Calculated properties

## orthorhombic Lu7CsSe11 [Cmce, no. 64]
B3LYP results
energy of formation: -2.09 eV per atom

## hcp Gd [P63/mmc]
rVV10 results
bulk modulus: 38 GPa
observed: bulk modulus 38.3 GPa (measurement temperature between 1 and 300 K)

## Cs2Hg3S4 [Ibam]
DFT-r2SCAN results
volume: 30.1 Å³ per atom
observed: volume 29.19 Å³/atom (293 K, diffraction)

## trigonal MgBr2 (magnesium bromide) [P-3m1, no. 164]
vdW-DF2 results
energy of formation: -1.60 eV per atom
observed: formation enthalpy -524.2 kJ/mol (powder, 298 K, solution calorimetry)

## Pd2HfIn [Fm-3m]
DFT (LDA) results
energy of formation: -0.73 eV per atom

## LiGaS2 [Pna21]
B3LYP results
lattice constant a: 6.641 Å
lattice constant b: 7.944 Å
lattice constant c: 6.323 Å
observed: a = 6.513, b = 7.863, c = 6.218 Å (orthorhombic Pna21, single crystal, X-ray diffraction, on the paper's own axes)

## monoclinic CsSbS2 [P2_1/c, no. 14]
PBE+D3 results
lattice constant a: 7.569 Å
lattice constant b: 9.729 Å
lattice constant c: 7.154 Å
cell angle β: 102.57 degrees
observed: a = 7.715, c = 7.059 Å (structure determination, on the paper's own axes)

## tetragonal bismuth oxychloride, based on the r²SCAN-rVV10 crystal structure
evGW0 results
computed band gap: 4.16 eV
observed: band gap 3.4 eV

## tetragonal Au2Er [I4/mmm, no. 139]
LAK results
energy of formation: -0.88 eV per atom

## rock-salt LaS [Fm-3m]
BEEF-vdW results
isotropic shear modulus: 39.3 GPa
isotropic Young's modulus: 101 GPa
isotropic Poisson's ratio: 0.282
elastic constant C11: 186 GPa
elastic constant C12: 22.7 GPa
elastic constant C13: 22.7 GPa

## orthorhombic ZrGeTe4 [Cmc2_1, no. 36]
DFT-PBEsol results
computed band gap: 0.14 eV
observed: band gap 0.5 eV (photoresponse onset)

## calcite (calcium carbonate)
PBE0 results
computed least direct gap: 8.15 eV

## triclinic InTlP2Se6 [P-1, no. 2]
DFT-HSE06 results
remark: it relaxed far from the starting structure
computed band gap: 2.39 eV

## MgCu2-type lanthanum dialuminide
DFT-PBEsol results
volume: 21.8 Å³ per atom

## wüstite (iron(II) oxide)
PBE+U results
volume: 10.5 Å³ per atom
observed: volume 10.12 Å³/atom (298 K, diffraction)

## SeCl4 [C2/c]
B3LYP results
remark: it relaxed far from the starting structure
lattice constant a: 24.716 Å
lattice constant b: 14.501 Å
lattice constant c: 23.695 Å
cell angle β: 119.02 degrees